Q: What does r²SCAN give for K2SnHfSe4 (P-1)?
A: The mean atomic volume is 27.7 Å3/atom.

Q: What does SevenNet-0+D3(BJ) (machine-learned potential) give for monoclinic CAsF5N2OS2 (P21/c)?
A: The enthalpy of formation is -1.11 eV/atom.

Q: What does PBEsol give for orthorhombic NbV2Si6 (C222)?
A: The calculated band gap is 0.00 eV.

Task: estimate the TM result for tetragonal PdAuAl2 (P4/mmm).
Answer: DOS within ~0.4 eV of EF 0.238 states/eV per atom and structural energy difference relative to the P-3m1 form -195.7 meV/atom

Task: estimate the r2SCANh result for rhombohedral Zn5S3Se2 (R3m) (-1.5% uniaxial strain parallel to [0001]).
Answer: calculated minimum direct band gap 2.743 eV

Q: What does LDA give for an ultrathin sheet of ScAlCl6 (both in-plane lattice constants changed by +3%)?
A: The ionization energy is 8.31 eV.

Q: What does SevenNet-0 (machine-learned potential) give for tetragonal Sc2OS2 (P4/nmm)?
A: The mean atomic volume is 17.5 Å3/atom.

Q: What does TM give for monoclinic ZrNb2VN4 (P2/m) (ferromagnetic)?
A: The DOS within ~0.4 eV of EF is 0.490 states/eV per atom, the spin polarisation of the electronic states near the Fermi level is 23.88 % and the maximum spin magnetic moment on a single atom is 1.618 Bohr magnetons.

Task: estimate the HSE06 result for tetragonal Lu2Sc3Ga2N7 (I4mm) (remark: doubtful: it includes the strain energy of another functional's geometry).
Answer: enthalpy of formation -1.40 eV/atom

Task: estimate the PBEsol result for orthorhombic Mg6Ni8ZnCd (Cmmm).
Answer: enthalpy of formation -0.13 eV/atom

Task: estimate the rMS-RPBEl result for orthorhombic Ca2VO4 (Pbam) (spin-unpolarized) (remark: doubtful: it includes the strain energy of another functional's geometry).
Answer: ΔE with respect to the FM-initialized state 621.1 meV per V atom

Task: estimate the r²SCAN result for orthorhombic CaMgF4 (Cmcm) (remark: doubtful).
Answer: unit-cell edge length b 14.87 Å

Task: estimate the HSE06 result for Sr2Pt4SnGeSi2 (P-4m2) (at 16 GPa).
Answer: DOS within ~0.2 eV of EF 0.312 states/eV per atom

Q: What does HSE06 give for trigonal SrNb2O6 (P-31m)?
A: The enthalpy of formation is -3.02 eV/atom.

Q: What does HSE06+D3(BJ) give for BiAt3 (R-3)?
A: The average electron effective mass is 0.28 m_e.

Q: What does PBEsol give for hexagonal Co3GaGe2 (P6/mmm)?
A: The lowest Γ-point phonon frequency excluding acoustic modes (imaginary reported as negative) is 125.7 1/cm.

Task: estimate the PBEsol result for trigonal In2GaAlP4 (P3m1).
Answer: enthalpy of formation -0.31 eV/atom

Q: What does r²SCAN give for monoclinic Mg4HgS4Te (Cm)?
A: The enthalpy of formation is -1.27 eV/atom.

Q: What does PBEsol give for ilmenite-type NiTiO3 (ordered, space group R-3, 25% unlike pairs)?
A: The total magnetic moment per atom is 0.40 μB/atom.
Measurements on NiTiO3 (R-3) find a saturation moment per atom of 0.446 μB (in a saturating field, 1.5 K, pulsed-field magnetisation).

Task: estimate the r²SCAN result for tetragonal FeNi5Au2N2 (I4/mmm).
Answer: mean atomic volume 11.2 Å3/atom

Q: What does PBEsol give for tetragonal Nb2MoRu (P4/mmm)?
A: The C33 is 433.5 GPa, the C44 is 81.30 GPa, the Hill-averaged Poisson ratio is 0.323, the aggregate compressional wave velocity VP is 6.141 km s⁻¹, the isotropic aggregate VS is 3.139 km s⁻¹ and the ΘD (elastic) is 416.5 K.

Task: estimate the MACE-MPA-0 (machine-learned potential) result for orthorhombic Pt4P2O9 (Pnma) (remark: doubtful: the cell is unstable against strain in DFT).
Answer: Voigt–Reuss–Hill shear modulus 22.92 GPa, Young's modulus (Voigt–Reuss–Hill average) 62.08 GPa, Hill-averaged Poisson ratio 0.354, aggregate compressional wave velocity VP 3.472 km s⁻¹, isotropic aggregate VS 1.649 km s⁻¹ and ΘD (elastic) 235.2 K

Task: estimate the HSE06 result for tetragonal Cu2ZnVS4 (I-42m) (using the Cu2ZnSnS4 cell parameters).
Answer: maximum spin magnetic moment on a single atom 1.266 Bohr magnetons

Q: What does r²SCAN give for andalusite (Al2SiO5) (pressure: 16 GPa)?
A: The mean atomic volume is 9.8 Å3/atom.
In the lab, Al2SiO5 (Pnnm) at ambient pressure shows a volume of 10.69 Å³/atom (diffraction).

Task: estimate the PBEsol result for tetragonal Nb7Si (I4/mmm) (using the V7Si cell parameters).
Answer: DOS within ~0.2 eV of EF 0.814 states/eV per atom

Q: What does LDA give for monoclinic KInP2S7 (C2) (pressure: 0.5 GPa)?
A: The mean atomic volume is 22.8 Å3/atom.
As measured, KInP2S7 (C2) at ambient pressure has a volume of 24.74 Å³/atom (diffraction).

Q: What does TASK give for orthorhombic O (Cmme)?
A: The average electron effective mass is 1.12 m_e.

Task: estimate the MACE-MPA-0+D3(BJ) (machine-learned potential) result for orthorhombic K2MnS2 (Ibam) (under uniaxial strain of +1.5% in the [100] direction, other dimensions fixed).
Answer: E(ε) − E(0) 0.678 meV/atom and stress along the uniaxial loading direction (positive for tension) 0.535 GPa

Task: estimate the r²SCAN result for GaAlPAs (Pmm2).
Answer: a-axis lattice constant 3.937 Å, unit-cell edge length b 3.937 Å, c 5.565 Å, density ρ 3.901 g/cc and ⟨dNN⟩ 2.396 Å

Q: What does PET-OMAD-S (machine-learned potential) give for triclinic Cu2HgSnSe2Te2 (P1) (ordered, space group P1, 67% unlike pairs)?
A: The total-energy difference E − E(ordered C2) is 4.800 meV/atom.

Task: estimate the PBEsol result for orthorhombic MnB2 (Pmmn).
Answer: enthalpy of formation -0.40 eV/atom
Experiment gives MnB2 (hexagonal, P6/mmm) a formation enthalpy of -94.1 kJ/mol (298.15 K).

Task: estimate the PBEsol result for trigonal U2N2Te (P-3m1) (remark: doubtful).
Answer: total magnetic moment per atom 0.76 μB/atom